Simulation summary

[r2SCAN] LuPd₂CdSb₂ in R3m: E_f = -0.73 eV atom⁻¹
[PBEsol] NbB₂ (niobium diboride) in I4₁/amd: E_f = -0.77 eV atom⁻¹ [expt.: NbB2 (P6/mmm): formation enthalpy -181 kJ/mol (298 K, direct synthesis calorimetry)]
[r²SCAN+rVV10 with independent particles and G0W0's gap] Al₂WO₆ in P312: independent-particle electronic dielectric constant = 4.45
[r2SCAN] LiOsAs in P4/nmm: atomic volume = 16.5 Å^3/atom
[r²SCAN+rVV10] Ba₃Mn₂Cd₄Sb₆ in I4/mmm: maximum local magnetic moment = 4.16 Bohr magnetons, net magnetization = 0.00 T, energy advantage of parallel spin alignment over the best alternative arrangement = -288 meV per magnetic atom
[r2SCAN] Zr₆CoAl₂ in P6̄2m: solar-weighted absorptance of a planar surface = 42 %, plasmonic quality factor −ε1/ε2 at 532 nm = 0.00, optical reflectivity at a wavelength of 532 nm = 50 %, daylight transmittance at a film thickness of 10 nm = 23 %
[DD-r²SCANH] Li₂Ca₄Si₂O₉ in I4̄2m: theoretical band gap = 7.20 eV
[r2SCAN] double perovskite Ca₂ZnWO₆: averaged effective mass of the heavier carrier type (electron or hole) = 2.81 m₀, mean effective mass ratio max(me*, mh*)/min(me*, mh*) = 1.25
[Boltzmann equation in PET-OMat, on a structure that the potential relaxed and DFT didn't] SrTm₂UO₇ in Cmcm, temperature: 300: relative coherence contribution to the lattice thermal conductivity at 300 K (BTE, machine-learned potential) = 27 %, four-phonon scattering fraction for heat-carrying phonons at 300 K (BTE, MLIP) = 14 %, thermal-conductivity-weighted median phonon mean free path at 300 K from the BTE with a machine-learning interatomic potential = 7.7 nm
[r2SCAN] TaNb2N5 in Cmcm: atomic volume = 12.8 Å^3/atom
[r²SCAN+rVV10] BiAuBr₆ in P1̄: highest nuclear quadrupole resonance frequency of ²⁰⁹Bi = 80.9 MHz
[r2SCAN] Sc₂FePd in Fm3̄m: atomic volume = 17.0 Å^3/atom
[r2SCAN] BaMgF₄ (barium magnesium tetrafluoride) in Cmc2₁: crystal density = 4.54 g/cm3, energy above the convex hull of competing phases = 4 meV atom⁻¹, E_coh = 5.23 eV atom⁻¹ [expt.: density 4.539 g/cm³ (orthorhombic, 293 K, X-ray density)]
[r²SCAN+rVV10] SrAg₂Br₄ in I422: E_f = -1.22 eV atom⁻¹
[r²SCAN+rVV10] LaAcBr2 in P-3m1: net spin moment = 0.00 μ_B/atom
[r2SCAN] CsLiCd₂Bi₂ in P3̄m1, temperature: 300, doping: 20: complexity factor (n-type, 10²⁰ carriers/cm³, 300 K) = 2.7, complexity factor (p-type, 10²⁰ carriers/cm³, 300 K) = 8.6, thermoelectric power factor (PF) anisotropy ratio, best/worst axis, with hole doping optimised for the best axis (T = 300 K) = 5.9, two-signed Seebeck coefficient at 300 K = 0 uV/K
[r2SCAN] BaMgSnS₄ in I4̄: effective electron mass mn* in the direction of lowest mass = 0.79 m₀, maximum directional electron effective mass = 0.89 m₀, electron density-of-states effective mass = 0.80 m₀, vertical energy gap from the conduction band edge to the next band up = 1.84 eV, minimum energy separation to the next conduction band for states near the CBM = 1.12 eV, effective hole mass mh* along the direction of smallest mass = 1.14 m₀
[r2SCAN] Sm₂Zr₃F₁₆ in P422: crystal density = 5.39 g/cm3, energy above the convex hull of competing phases = 93 meV atom⁻¹
[r2SCAN] NaReSiO₆ in I4̄: atomic volume = 10.4 Å^3/atom
[HSE06] BeSiAs₂ in P4̄m2: theoretical band gap = 1.32 eV
[r2SCAN] ZrIn₃ in Pm3̄m: electrical resistivity at 300 K = 21.1 micro-ohm cm
[r2SCAN] Sc₃OsC₄ in Immm: crystal density = 6.72 g/cm3, energy above the convex hull of competing phases = 2 meV atom⁻¹, E_coh = 6.88 eV atom⁻¹, electronic density of states at the Fermi level N(EF) = 0.28 per eV per atom
[PBEsol] SrZn₂ in Imma: crystal density = 5.37 g/cm3, electronic density of states at the Fermi level N(EF) = 0.56 per eV per atom
[HSE06] BaZnSiO4 in I-4: theoretical direct band gap = 5.91 eV
[r2SCAN] Li₂ZnAl in F4̄3m: spin polarization of the current (negative for minority spin) = 0.0 %
[a calculation of effective masses (r²SCAN on HSE06's structure, without spin-orbit coupling)] KCuZrSe3 in Cmcm: effective hole mass mh* along the direction of smallest mass = 0.21 m₀, hole effective mass in the heaviest direction = 12.66 m₀, splitting between the top two valence bands at the VBM = 0.31 eV, minimum energy separation to the next conduction band for states near the CBM = 0.00 eV, minimum splitting between the top two valence bands near the VBM = 0.24 eV, larger of mean me* and mean mh* at the r²SCAN level = 0.71 m₀
[r2SCAN] KTcO₃ in Pm3̄m: maximum local magnetic moment = 0.70 Bohr magnetons, net magnetization = 0.00 T, spin polarization ratio at the Fermi energy (absolute value) = 0.0 %, energy advantage of parallel spin alignment over the best alternative arrangement = -33.1 meV per magnetic atom
[r2SCAN] KAgF₄ (potassium tetrafluoroargentate) in C2/m: E_f = -1.91 eV atom⁻¹
[r2SCAN] SrRhTl₆ in P4/mmm: net spin moment = 0.00 μ_B/atom
[r2SCAN] beta′-NbRu (remark: the magnetic order is undecided): maximum local magnetic moment = 0.36 Bohr magnetons, net magnetization = 0.15 T, spin polarization ratio at the Fermi energy (absolute value) = 35 %, energy advantage of parallel spin alignment over the best alternative arrangement = 6 meV per magnetic atom
[HSE06] TaO₂F (tantalum dioxide fluoride) in Pmma: theoretical band gap = 4.36 eV [expt.: TaO2F (perovskite-type with empty A site, Pm-3m): band gap 4.1 eV (powder, diffuse reflectance)]
[anisotropic Eliashberg theory in r²SCAN] BiPdSe in P2₁3: r2SCAN superconducting critical temperature from the anisotropic Eliashberg equations = 0.2 K [expt.: superconducting temperature 1 K]